Calculated properties

Formula; Symmetry; Method; Remark; Average volume per atom [Å^3/atom]; expt.
A15 Mo₃Si; -; MS2; -; 15; volume = 14.58 Å³/atom (diffraction)
Sc4Y4As4BiSb3; R3m; PET-OMat-S (machine-learned potential); -; 25; -
Co3 Cr1; P6₃/mmc; MACE-MPA-0 (machine-learned potential); -; 11; -
Pb1 S6 Sn1 Sr4; C2; GGA-PBEsol; -; 26; -
Au4 Bi1 In4 Sn3; Pm; PET-MAD-S 1.6 (machine-learned potential); -; 25; -
Mn8 Nb2 Ti1 Zr1; P3m1; r²SCAN; doubtful: the cells may be in different spin or electronic states, so their differences needn't come from the stated change; 13; -
Al1 Ga3 O12 Y4; P-1; HSE; -; 11; -
Ge3 Si1; Pmm2; LDA; -; 21; -
Ag1 Hg2 In1 Se4; I-42m; r²SCAN; -; 29; -
Al1 P1 Se2 Te2; P1; SCAN; -; 30; -
Re2S3Se; P-1; rev-vdW-DF2; -; 19; -
Si1 Sn1; P2₁; r²SCAN; -; 25; -
As2 Ba1 Ir1 Mn1; I-4m2; GGA-PBEsol; not the ground state; 20; -
As2 Cu3 K1 Rb2; R-3m; PET-OMAD-S (machine-learned potential); -; 26; -
Al1 Cu1 Pt2; Pmmm; HSE; -; 14; -
Co3 Cu5 Pt1; Fmm2; GGA-PBEsol; -; 12; -
Ag3Cu2; I4/mmm; r²SCAN; -; 15; -
Ti2Nb2In; C2/m; PET-OMAD-S (machine-learned potential); -; 18; -
Cu2 Lu1 O4; I4₁/a; GGA-PBEsol; -; 10; -
Ag1 Ca2 Mo1 O6; C2/m; GGA-PBEsol; -; 13; -
Ge1 O8 Zr3; P-43m; HSE; -; 11; Ge1 O8 Zr3 (I-42m): volume = 10.91 Å³/atom (diffraction)
Al3 As2 In2 P3; Cm; PET-OMAD-S (machine-learned potential); -; 23; -
Cd1 Se1 Sn5 Te5; Cm; GGA-PBEsol; -; 29; -
S1 Se5 W3; Cm; GFN1-xTB (tight binding); doubtful: it relaxed to a cell whose proportions differ from the given one's by over 8%; 18; -